DFT results

cubic indium germanate, under biaxial strain of +3.6% in the (001) plane, other dimensions fixed by HSE06@PBE => calculated smallest direct gap 2.217 eV [measured: unstrained In2Ge2O7 (C2/m): band gap = 4.43 eV]
YLuAl2O6 (P-3m1, no. 164) by DFT-LDA => calculated smallest direct gap 3.783 eV
YAl3Ga2N6 (P3m1, no. 156) by GW (G0W0@PBEsol) => calculated smallest direct gap 2.097 eV
vacancy-ordered double perovskite cesium hexachloroplumbate(IV), uniaxial [111] strain of +2.25% by DFT (PBE) => calculated smallest direct gap 1.417 eV
cubic strontium zirconate by LDA (VWN) => calculated smallest direct gap 3.534 eV
18H-silicon carbide (P3m1, no. 156) by PBE0@PBE => calculated smallest direct gap 4.827 eV [measured: SiC (3C, F-43m): smallest direct gap = 6.0 eV (298 K)]
magnesium metagermanate (P4mm, no. 99), P = 0.5 GPa by GW (G0W0@LDA) => calculated smallest direct gap 4.577 eV [measured: MgGeO3 (Pbca) at ambient pressure: optical gap = 5.68 eV (polycrystal, 295 K, diffuse reflectance)]
InGa2AlSe6 (R3) by r2SCAN meta-GGA (remark: doubtful: the gap is so narrow that the bands may be crossed or inverted) => calculated smallest direct gap 0.276 eV
cubic BaTiO3 (Pm-3m), -1.5% biaxial strain in the (001) plane by optB88-vdW => calculated smallest direct gap 1.859 eV [measured: unstrained BaTiO3 (Pm-3m): band gap = 3.41 eV (thermal gap from high-temperature equilibrium conductivity (above 600 C), conductivity minimum vs PO2)]
ordered Cd0.5Hg0.5Br2 (P-4m2, no. 115) by HSE06 hybrid DFT => calculated smallest direct gap 2.646 eV
WSSe, nanosheet, isotropic in-plane strain of -1% by HSE06@PBE => calculated smallest direct gap 2.258 eV
KTaO3 (Pm-3m), -4.5% uniaxial strain along [111] by HSE06@PBE => calculated smallest direct gap 4.203 eV [measured: unstrained KTaO3 (Pm-3m): smallest direct gap = 4.15 eV (295 K, spectroscopic ellipsometry)]
ordered Cd0.75Zn0.25S0.25Se0.75 (Cm, no. 8), under biaxial strain of +3% in the (001) plane, other dimensions fixed by HSE06@PBE => calculated smallest direct gap 1.381 eV
Rb2SBr3I3 (R3m, no. 160), +4.5% shear, axes [0001] and [1-100] by PBE0@PBE => calculated smallest direct gap 2.429 eV
Pb3ZrTi2O9 (P4mm, no. 99), uniaxial strain ∥ [001]: +2.4%, transverse dimensions constant by PBE0 => calculated smallest direct gap 4.614 eV
SnCdO2 (Aem2, no. 39) by HSE06@PBE => calculated smallest direct gap 2.375 eV